## Ti₄GeCSn₂ [Pm]
GGA-PBEsol results
mean distance from the Ti site to its first shell of neighbours: 2.557 Å

## WS₂ (tungsten disulfide) [P6₃/mmc], under biaxial strain of -2.4% in the (0001) plane
GFN1-xTB (tight binding) results
volume: 16.4 Å³ per atom
expt.: unstrained WS2 (P63/mmc): volume = 17.68 Å³/atom (diffraction)